MoPtGa (Cmmm), under uniaxial strain of -1% in the [100] direction; HSE06 (remark: doubtful: it relaxed to a cell whose proportions differ from the given one's by over 8%); volume: 15.1 Å³ per atom
Zn4Mg3Se3Te4 (R3m); r²SCAN; volume: 27.9 Å³ per atom
Sn2InTe4 (P2/m); r²SCAN; volume: 33.0 Å³ per atom
Ta3Cu5 (P4/mmm), +2.4% biaxial strain in the (001) plane; PBEsol; volume: 13.9 Å³ per atom
MgAl2GeO6 (R-3); PBEsol; volume: 10.1 Å³ per atom
Sc3GaO (Pm-3m); r²SCAN; volume: 16.3 Å³ per atom
SrMg4O5 (C2/m), (001)-plane biaxial strain: +3%; r²SCAN; volume: 11.4 Å³ per atom
NbCo3NiAg (R3m), pressure: 4 GPa; PET-OMat-S (machine-learned potential); volume: 12.5 Å³ per atom
MgPb3S3Se (R3m), (0001)-plane biaxial strain: +4.5%; AM05; volume: 25.5 Å³ per atom
ZrRh6Al (P4/mmm); PBEsol; volume: 14.2 Å³ per atom
Pt6FeIr (P-3m1); PBEsol; volume: 14.6 Å³ per atom
MgCdTe2 (P-4m2); AM05; volume: 34.3 Å³ per atom
Rb2K2AuBr2Cl (P2/m), (001)-plane biaxial strain: +1.2%; HSE06; volume: 39.7 Å³ per atom
Fe2Al (P-3m1); r²SCAN; volume: 12.3 Å³ per atom
tetragonal CHN (I4mm), at 1 GPa; rev-vdW-DF2; volume: 11.6 Å³ per atom
bromoform (CHBr3) (P63), at 3 GPa; rVV10; volume: 20.0 Å³ per atom
La4NiAg2Ga (R-3m); PBEsol; volume: 24.8 Å³ per atom
Ti6Cd2C (Fm-3m); r²SCAN; volume: 16.4 Å³ per atom
Au4Cu3In (I4/mmm), under uniaxial strain of +2.4% in the [100] direction; r²SCAN; volume: 15.8 Å³ per atom
NiPtCuAl3 (Pmm2), pressure: 2.5 GPa; PET-OMat-S (machine-learned potential); volume: 15.9 Å³ per atom
Nb5Ge (P-62m); r²SCAN; volume: 17.8 Å³ per atom
CaNb2S6 (C2/m), under uniaxial strain of -2% in the [100] direction; PBEsol; volume: 23.5 Å³ per atom
Sn5STe4 (Imm2), at 6 GPa; PBEsol; volume: 26.9 Å³ per atom
CsCl-type InY; rev-vdW-DF2; volume: 26.0 Å³ per atom; vs expt.: volume 27.65 Å³/atom (diffraction)